## K2AgI3 [P-3m1]
DFT (PBEsol) results
average volume per atom: 36.4 Å3/atom
expt.: K2AgI3 (Pnma): volume = 38.52 Å³/atom (diffraction)

## Cd2Zn2S3Se [P3m1], +0.5% biaxial strain in the (0001) plane
r2SCAN+rVV10 results
average volume per atom: 23.0 Å3/atom

## ordered YAlGe0.5Si0.5 [C2/m, No. 12], biaxial ε∥ = -1.5%, (100) plane
DFT (PBE) results
average volume per atom: 19.6 Å3/atom

## delta-molybdenum mononitride [P6_3mc, No. 186]
DFT (PBEsol) results
average volume per atom: 9.8 Å3/atom
expt.: volume = 10.01 Å³/atom (diffraction)